{"formula": "NiAs-type TiS", "xc": "DFT (LDA)", "calculated band gap [eV]": 0.00}
{"formula": "orthorhombic Rh2Co3", "sg": "Fmmm", "xc": "DFT (r2SCAN)", "calculated band gap [eV]": 0.00}
{"formula": "triclinic C6H23N3NiO7Te", "sg": "P-1", "xc": "rVV10+U", "calculated band gap [eV]": 1.67}
{"formula": "ZnSiCl6", "sg": "R-3", "case": "on the lattice of CdSiCl6", "xc": "GW (G₀W₀@r²SCAN)", "calculated band gap [eV]": 4.20}
{"formula": "triclinic Ag4In4Se5S3", "sg": "P1", "xc": "GW (G₀W₀@r²SCAN)", "calculated band gap [eV]": 0.96}
{"formula": "monoclinic Sr2FeNbO6", "sg": "C2/m", "xc": "PBEsol+DMFT", "remark": "not the ground state", "calculated band gap [eV]": 2.50, "measured": "Sr2FeNbO6 (cubic double perovskite, Fm-3m): band gap = 2.06 eV"}
{"formula": "tetragonal NaCuBi2O2S2", "sg": "P-4m2", "xc": "GW (G₀W₀@r²SCAN)", "calculated band gap [eV]": 1.37}
{"formula": "monoclinic TaPtS4", "sg": "P2/m", "case": "at a pressure of 2 GPa", "xc": "v2-sregTM", "calculated band gap [eV]": 0.00}
{"formula": "Pb3Mg2S5", "sg": "I4/mmm", "xc": "HISS+SOC", "calculated band gap [eV]": 0.72}
{"formula": "Ba4CuAgO8", "sg": "Cmmm", "xc": "DFT (PBEsol)", "calculated band gap [eV]": 0.00}
{"formula": "orthorhombic Ag2InBr5", "sg": "Cmcm", "xc": "DFT (PBEsol)", "calculated band gap [eV]": 0.52}
{"formula": "Cs2AgBiBr6 double perovskite", "case": "at a pressure of 3 GPa", "xc": "PBE0@PBE", "calculated band gap [eV]": 2.54, "measured": "Cs2AgBiBr6 (cubic double perovskite, Fm-3m) at ambient pressure: band gap = 2.05 eV (powder, UV-Vis absorption)"}
{"formula": "orthorhombic ordered Sn0.5Ge0.5O2", "sg": "Cmmm", "xc": "hybrid DFT (HSE06)", "calculated band gap [eV]": 2.93}
{"formula": "orthorhombic ordered V3Al0.5Ga0.5", "sg": "Amm2", "xc": "DFT (r2SCAN)", "calculated band gap [eV]": 0.00}
{"formula": "monoclinic InGaAl4Se6", "sg": "Cm", "case": "strained +3.38% in shear between [010] and [001]", "xc": "HSE06+D3", "calculated band gap [eV]": 2.39}
{"formula": "AlAu3O6", "sg": "C2/m", "case": "+0.5% uniaxial strain along [010]", "xc": "hybrid DFT (HSE06)", "calculated band gap [eV]": 2.34}
{"formula": "monoclinic Ba2BiTaO6", "sg": "C2/m", "case": "(010) biaxial strain, ε = -3%", "xc": "DFT (PBEsol)", "calculated band gap [eV]": 2.27, "measured": "Ba2BiTaO6 (R-3): band gap = 3.2 eV (film, 40 nm, optical absorption)"}
{"formula": "monoclinic Zr4HfCrN6", "sg": "C2/m", "xc": "AM05", "calculated band gap [eV]": 0.00}
{"formula": "trigonal Fe2In", "sg": "P-3m1", "xc": "PBEsol+DMFT", "calculated band gap [eV]": 0.00}
{"formula": "orthorhombic Pb2SnS3", "sg": "Pmmn", "case": "(001) biaxial strain, ε = -0.5%", "xc": "sX-LDA", "calculated band gap [eV]": 0.84}
{"formula": "La2Mo4O15", "sg": "P21/c", "case": "+1% biaxial strain in the (001) plane, other dimensions held", "xc": "r²SCAN0+SOC", "calculated band gap [eV]": 5.74}
{"formula": "hexagonal Y2TiAg6", "sg": "P6/mmm", "xc": "HISS", "calculated band gap [eV]": 0.00}
{"formula": "tetragonal Na2ScRuO6", "sg": "P4/mmm", "case": "ordered P4/mmm structure with 33% unlike-atom pairs", "xc": "DFT (PBEsol)", "calculated band gap [eV]": 0.00}
{"formula": "orthorhombic Nb2MoO8", "sg": "Cmm2", "case": "at a pressure of 5 GPa", "xc": "DFT (r2SCAN)", "calculated band gap [eV]": 1.63}
{"formula": "Ga4BPAs4", "sg": "Imm2", "case": "+2% biaxial strain in the (100) plane", "xc": "GW (G₀W₀@r²SCAN)", "calculated band gap [eV]": 0.88}
{"formula": "pre-perovskite PbTiO3", "sg": "I4/m", "xc": "DFT (r2SCAN)", "calculated band gap [eV]": 2.62}
{"formula": "Cu2MoO4", "sg": "C2/c", "xc": "evGW0@r²SCAN", "calculated band gap [eV]": 1.89}
{"formula": "hexagonal Hf3Pt2NiAl3", "sg": "P-62m", "case": "uniaxially strained by +0.8% along [0001]", "xc": "hybrid DFT (HSE06)", "calculated band gap [eV]": 0.00}
{"formula": "tetragonal Ta2W2Ru", "sg": "I4/mmm", "xc": "DFT (LDA)", "calculated band gap [eV]": 0.00}
{"formula": "tetragonal Fe2Ru4InGa", "sg": "P4/mmm", "xc": "MGGAC", "calculated band gap [eV]": 0.00}
{"formula": "monoclinic C6H8N2O2", "sg": "P2_1/c", "case": "(001) biaxial strain, ε = +1.2%", "xc": "HSE06+D3(BJ)", "calculated band gap [eV]": 3.25}
{"formula": "tetragonal Zr2WAu", "sg": "P4/mmm", "xc": "M06-SX", "calculated band gap [eV]": 0.00}